DFT results

compound; space group; system; functional; remark; result; measured
PdGeAs; F-43m; -; GGA-PBE; -; "mean density of states in a window of roughly ±0.2 eV centred on E_F 0.575 states/eV per atom; ⟨v_F⟩ 7.069 10⁵ m/s"; -
SnSiO4; #3; -; MACE-MPA-0 (machine-learned potential); -; frequency of the lowest Γ-point optical mode (negative values denote imaginary frequencies) 59.06 cm⁻¹; -
Pb5CdTe6; #12; -1% uniaxial strain along [100]; GFN1-xTB (tight binding); -; cell volume per atom 30.0 A^3/atom; -
TaSbSe5; I4mm; -; AM05; doubtful: it includes the strain energy of another functional's geometry; formation energy from the elements 0.05 eV/atom; -
B2 nickel monoaluminide; -; -; GGA-PBE; -; cell volume per atom 12.1 A^3/atom; volume 11.96 Å³/atom (diffraction)
GeSnSi4N8; #1; +1.2% uniaxial strain along [100]; GFN1-xTB (tight binding); -; calculated E_gap 2.36 eV; -
In2GaAl2P5; R3m; +3.6% uniaxial strain along [1-100]; WC; -; calculated E_gap 0.86 eV; -
Ga3P2As; #44; -; GGA-PBEsol; doubtful; static k value 13.6; -
In3GaSe3S; #156; +1% biaxial strain in the (0001) plane; SevenNet-l3i5+D3(BJ) (machine-learned potential); -; cell volume per atom 28.1 A^3/atom; -
lithium zinc antimonide; #186; +2.4% uniaxial strain along [010], other dimensions held; DFT-LDA; -; "average nearest-neighbour interatomic distance 2.689 Å; minimum distance from Sb to its nearest neighbors 2.652 Å; first-shell Sb bond distance (max.) 3.259 Å"; -
HfMo2N3; P63/mmc; -; GGA-PBEsol; -; cell volume per atom 10.4 A^3/atom; -
wurtzite ZnO; P63mc; +1.5% uniaxial strain along [11-20]; Tersoff (force field); without LO-TO splitting; highest-frequency Γ mode without LO–TO splitting 689 cm⁻¹; ZnO (P63mc): highest zone-centre phonon 552 cm⁻¹ (the silent B1 mode, at 10 K, by inelastic neutron scattering, on a single crystal)
Al3P2As; P3m1; -; GFN1-xTB (tight binding); -; frequency of the lowest Γ-point optical mode (negative values denote imaginary frequencies) 60.63 cm⁻¹; -
hafnia; #137; +3% biaxial strain in the (001) plane; GGA-PBE; -; calculated min. direct gap 4.070 eV; unstrained HfO2 (phase not stated): smallest direct gap 5.9 eV
Ni2AuSn; Fm-3m; -; GGA-PBE; -; cell volume per atom 14.9 A^3/atom; -
rock-salt hafnium nitride; -; -; GGA-PBE; -; cell volume per atom 11.7 A^3/atom; volume 11.53 Å³/atom (diffraction)